Computed values

formula  space group  case  experiment  method  mean atomic volume [Å³/atom]
vanadium chromium aluminum carbide (V3CrAl2C2)  P3m1, #156  -  -  r2SCAN meta-GGA  11.7
Sr2Sb2O2S3  P2/c, #13  -  -  r2SCAN meta-GGA  22.4
potassium cobalt hydride (K2CoH7)  Pmmn, #59  nonmagnetic calculation  -  r2SCAN meta-GGA  13.0
InRe3Se4Br2  P-1, #2  -  -  r2SCAN+rVV10  25.1
SbCNCl6  Cm  -  -  r2SCAN+D4  31.6
FeO  P42/mmc  -  FeO (R-3m): volume 10.07 Å³/atom (8 K, diffraction)  r2SCAN+U  12.2
MgS2O7  P1, #1  -  -  HSE06 hybrid DFT  13.4
calcium gold silicide (CaAu3Si2)  P6/mmm, #191  -  -  r2SCAN meta-GGA  19.2
wolframite-type InTaO4  -  -  volume 11.98 Å³/atom (diffraction)  GGA-PBE  12.5
alpha-NaVO3  C2/c  -  NaVO3 (Cc): volume 13.74 Å³/atom (diffraction)  GGA-PBE  14.8
ThTi2N4  P21  -  -  r2SCAN meta-GGA  13.2
NaTl  Fd-3m  -  volume 26.19 Å³/atom (diffraction)  GGA-PBE  28.3
silver manganese iron oxide (AgMn2FeO6)  C2/m, #12  -  -  r2SCAN+U  12.9
barium lanthanum iron oxide (BaLaFe3O7)  Cmm2, #35  -  -  r2SCAN+U  15.4
intermetallic Mn2CoGa  R-3m, #166  -  -  r2SCAN meta-GGA  12.9
MgNi2TeO6  R3, #146  -  -  r2SCAN+U  10.5